As measured, Ge (P43212) has a volume of 20.45 Å³/atom (diffraction). ST12 germanium was studied in GFN1-xTB (tight binding), where its average volume per atom equals 22.4 Å³/atom.
Within GGA-PBE, In$_{3}$As$_{2}$Sb [I$\bar{4}$m2] is found to have an average volume per atom of 31.8 Å³/atom.
Within GGA-PBEsol, Mg2Zn2SSe3 [P3m1] (+0.5% biaxial strain in the (0001) plane) is found to have an average volume per atom of 23.5 Å³/atom.
CoTeO$_{3}$F [P2$_{1}$/c] was studied in PBE+U, where its average volume per atom equals 13.3 Å³/atom.